First-principles data

compound & space group & system & theory & remark & result & measured \\
\hline
scandium gallium aluminum nitride (ScGaAl2N4) & P3m1 & neutral Al antisite on the Ga site, 32-atom cell & LAK & - & computed max. energy gap near E_F 3.709 eV; computed HOMO-LUMO energy gap ΔE_HL 3.709 eV & - \\
AlAs4In5P2 & Pm & Si at the As position (site 2 of 4), 1 in 8 & WC & doubtful: it includes the strain energy of another functional's geometry & energy of substitution 1.42 eV & - \\
CdZn3S3Se & Cm & - & DFT-PBE & doubtful: it includes the strain energy of another functional's geometry & ΔH_f -0.71 eV atom⁻¹ & - \\
rhombohedral perovskite AlLaO3 & - & - & PBE0 & - & computed bandgap 6.24 eV & band gap = 5.6 eV (perovskite) \\
AlAs2Ga2Sb & Imm2 & - & PBEsol+D3(BJ) & doubtful: it includes the strain energy of another functional's geometry & ΔH_f -0.18 eV atom⁻¹ & - \\
TiSi & Cmmm & - & DFT-PBE & - & lattice parameter a 3.636 Å; lattice parameter b 4.219 Å; cell parameter along the c axis 3.812 Å & - \\
NiCuAl5 intermetallic & R3m & In at the Al position (site 3 of 5), 1 in 20 & DFT-PBEsol & - & density of states N(E) averaged over approximately E_F ± 0.4 eV 0.392 states/eV per atom & - \\
BaSr intermetallic & Cmmm & (010)-oriented surface, 16.8 Å film & DFT-PBE & doubtful: it includes the strain energy of another functional's geometry & surface energy σ 0.34 J/m² & - \\
CuAu-ordered GaInSb2 & - & neutral Ga antisite on the Sb site, 32-atom cell, from the pure elements & WC & doubtful: it includes the strain energy of another functional's geometry & formation energy E_f 0.82 eV & - \\
B20 RhGe & P213 & (001) surface, 4.8 Å film & DFT-PBEsol & - & surface energy σ 1.31 J/m² & - \\
vanadium oxide (VO2) & - & (100) film, about 11 Å thick, with Se for the outermost O & DFT (LDA) & - & net magnetization 0.27 μB/atom & - \\
wurtzite MgSe & - & (11-20)-oriented surface, 6.3 Å film & r2SCAN+D3(BJ) & - & computed bandgap 3.43 eV & bulk MgSe (zincblende, F-43m): band gap = 4.0 eV \\
GeP & - & sheet & DFT-r2SCAN & - & E_vac − E_CBM 4.00 eV & - \\
Zr2Ir intermetallic & I4/mcm & (101)-oriented surface, 10.6 Å film & DFT-r2SCAN & - & density of states N(E) averaged over approximately E_F ± 0.2 eV 1.067 states/eV per atom & - \\
cesium rubidium hydride (CsRbH2) & R-3m & - & revTPSS & doubtful: it includes the strain energy of another functional's geometry & ΔH_f -0.23 eV atom⁻¹ & - \\
lead titanium vanadium oxide (Pb2TiVO6) & P4/mmm & - & DFT (LDA) & - & elastic stiffness constant C33 345.6 GPa; elastic stiffness constant C44 103.2 GPa & - \\
CSi & P3m1 & B at the C position (site 5 of 5), 1 in 20 & DFT-PBE & - & lattice parameter a 3.101 Å; cell parameter along the c axis 12.74 Å; mean distance between the dopant and its 4 nearest neighbours 1.956 Å; relative change in mean atomic volume 1.096 % & - \\
NiAu intermetallic & C2/m & - & vdW-DF-C09 & - & net magnetization 0.18 μB/atom & - \\
CNNb2 & Pm & O at the C position (site 1 of 3), 1 in 6 & DFT-PBEsol & - & energy of substitution -2.79 eV & - \\
LiP5 & Pna21 & (100) surface, 5.3 Å film & DFT-PBE & - & E_vac − E_VBM 4.56 eV & - \\
Al5InN6 & C2/m & (010) surface, 4.4 Å film & DFT-r2SCAN & doubtful: it includes the strain energy of another functional's geometry & surface energy σ 3.88 J/m² & - \\
3R-NbSe2 & R3m & sheet, 1 layer & DFT (LDA) & - & energy of cleavage 0.31 J/m² & - \\
rhombohedral GeTe & - & (11-20)-oriented surface, 12.5 Å film & optB88-vdW & - & computed smallest direct gap 0.686 eV & - \\
wurtzite AlN & - & neutral N vacancy, 36-atom cell & SCAN & - & M_tot per cell 1 μB; maximum local spin moment 0.044 μB & - \\
Co2NiSi6 & P-3m1 & - & DFT (LDA) & - & density of states N(E) averaged over approximately E_F ± 0.4 eV 0.229 states/eV per atom & - \\
CsRbSnI6 & F-43m & - & DFT (LDA) & - & K_0 17 GPa & - \\
AlGa3P2Sb2 & Cm & neutral Cu in an interstitial position, 32-atom cell & r2SCAN+D3(BJ)-ATM & - & computed max. energy gap near E_F 0.310 eV; computed HOMO-LUMO energy gap ΔE_HL 0.000 eV & - \\
AuCuAl4 intermetallic & I422 & - & DFT-PBE & - & density of states N(E) averaged over approximately E_F ± 0.4 eV 0.327 states/eV per atom & - \\
Sn3Ge3SeS2Te3 & Cm & (010) surface, 18.6 Å film & DFT-PBEsol & - & E_vac − E_VBM 4.60 eV & - \\
cobalt nickel silicide (CoNi4Si10) & Immm & neutral Ni vacancy (site 1 of 2), 30-atom cell & DFT (LDA) & - & density of states N(E) averaged over approximately E_F ± 0.4 eV 0.284 states/eV per atom & - \\
alpha-GeSe & - & sheet, 4 layers & rev-vdW-DF2 & - & E_vac − E_CBM 3.92 eV & GeSe (Pnma): electron affinity = 4.27 eV (ionisation energy less the band gap) \\
YNbO4 & P2/c & - & HSE06@PBE & - & computed max. energy gap near E_F 5.381 eV; computed HOMO-LUMO energy gap ΔE_HL 5.381 eV & YNbO4 (C2/c): optical gap = 4.1 eV (absorbance spectrum) \\